DFT results

We ran DFT-LDA on MoVN2 in P4/mmm (on the lattice of ZrVN2) and found that its near-Fermi-level density of states (DOS, window half-width ≈ 0.2 eV) is 0.966 states/eV per atom and its average electron speed at the Fermi level is 3.329 10⁵ m/s.

We ran DFT (PBE) on rhombohedral indium in R-3m, rhombohedral (remark: doubtful: the k-mesh, or the interpolation on it, may be too coarse) and found that its near-Fermi-level density of states (DOS, window half-width ≈ 0.2 eV) is 0.494 states/eV per atom and its average electron speed at the Fermi level is 11.52 10⁵ m/s.

When triclinic Hf4SO7 in P1, triclinic is calculated with HSE06@PBE, the calculated bandgap energy is 4.8 eV.

We ran DFT (PBEsol) on monoclinic ordered In0.5Al0.5P0.5As0.5 in Pm, monoclinic (+3% [010] uniaxial strain) and found that its volume per atom is 24 Å³ per atom.

When cubic GeSiO3 in Pm-3m, cubic is calculated with DFT (PBEsol), the calculated Eg (direct) is 2.389 eV.

When monoclinic ordered W0.5Mo0.5S0.75Se1.25 in Pm, monoclinic is calculated with HSE06@PBE, the calculated bandgap energy is 1.2 eV.

We ran DFT (PBEsol) on BiRuO3 in R3c (-4.5% uniaxial strain along [0001]) and found that its average transverse strain is 1.181 %.

We ran DFT (PBE) on trigonal GaAl2N3 in P3m1, trigonal (ε_biax = +2% in the (0001) plane) and found that its lattice constant a is 3.210 Å, its lattice constant c is 7.654 Å, its ρ is 4.029 g/cc, its average nearest-neighbour interatomic distance is 1.923 Å, its minimum first-shell distance around Al is 1.900 Å and its longest center-to-vertex distance in the Al coordination polyhedron is 1.948 Å.

When monoclinic Cs4As3Cl3 in Cm, monoclinic (ε_biax = +2% in the (001) plane) is calculated with DFT (PBEsol), the energy relative to the unstrained structure is 0.852 meV per atom and the average in-plane stress (σxx + σyy)/2 (tensile > 0) is 0.201 GPa.

We ran HSE06 hybrid DFT on hexagonal gallium selenide in P6_3/mmc, hexagonal (fixed GaS cell) and found that its calculated bandgap energy is 1.5 eV. As measured, unstrained GaSe (P63/mmc) has a band gap of 2.01 eV (295 K, photoluminescence peak).

We ran HSE06@PBE on cubic K2TaBiO6 in Fm-3m, cubic (fixed K2TaNbO6 cell) and found that its calculated bandgap energy is 3.2 eV.

We ran GFN1-xTB (tight binding) on hexagonal indium arsenide in P6_3/mmc, hexagonal (remark: doubtful: it relaxed to a cell whose proportions differ from the given one's by over 8%; without LO-TO splitting) and found that its maximum zone-center phonon frequency (no LO-TO splitting) is 229 1/cm. As measured, InAs (F-43m) has a highest zone-centre phonon of 214.8 cm⁻¹.